crystal & space group & case & theory & remark & result & measured \\
\hline
RuOS & Pmn21 & +1.6% biaxial strain in the (001) plane & SevenNet-l3i5 (machine-learned potential) & - & strain energy 3.321 meV per atom; average in-plane stress (σ_xx + σ_yy)/2 (tensile > 0) 2.683 GPa & - \\
orthorhombic ordered Sn0.5Ge0.5 & Pmna, no. 53 & biaxially strained by +0.5% in the (001) plane & GFN1-xTB (tight binding) & - & volume per atom 28.4 Å3/atom & - \\
tetragonal Li2TaSe2 & P-4m2, no. 115 & - & PBEsol & doubtful: the cell is unstable against strain in DFT & C11 -48.03 GPa; C12 136.8 GPa; C13 36.78 GPa; C33 50.56 GPa; C44 -10.85 GPa & - \\
Sr2FeVO6 & P4/mmm & - & LDA & - & electronic DOS in a window of about ±0.2 eV centered on the Fermi energy 0.268 states/eV per atom; degree of spin polarisation around E_F -31.74 %; largest atomic spin magnetic moment 2.434 μ_B & - \\
trigonal In3AlGa2P3As3 & P31m, no. 157 & ordered, space group P31m, 33% unlike pairs & HSEsol & - & calculated band gap 0.60 eV & - \\
Mo2SSe3 & - & sheet, -1.5% uniaxial strain along a shortest lattice vector & PBEsol & doubtful & conduction band minimum below the vacuum level 3.71 eV & - \\
monoclinic Fe2CoNiB4 & Pm, no. 6 & biaxially strained by -0.5% in the (100) plane & PBE & - & magnetization M 0.16 μ_B/atom & - \\
GeSiC2 & R3m & -1% biaxial strain in the (11-20) plane & optB88-vdW & - & strain energy 3.530 meV per atom; average in-plane stress (σ_xx + σ_yy)/2 (tensile > 0) -5.029 GPa & - \\
KYF4 & R-3m & - & PET-MAD-S 1.6 (machine-learned potential) & without LO-TO splitting & maximum zone-center phonon frequency (no LO-TO splitting) 455 cm-1 & - \\
fluorite-type tin(IV) oxide & Fm-3m, no. 225 & - & LDA & - & volume per atom 10.7 Å3/atom & SnO2 (P42/mnm): volume 11.92 Å³/atom (diffraction) \\
rhombohedral Zn2SnSiO6 & R3, no. 146 & - & PBE0@PBE & - & calculated smallest valence-to-conduction band gap at the same k-point 5.107 eV & - \\
orthorhombic NaFeSe2 & C2221, no. 20 & - & PBEsol & - & largest atomic spin magnetic moment 2.928 μ_B & - \\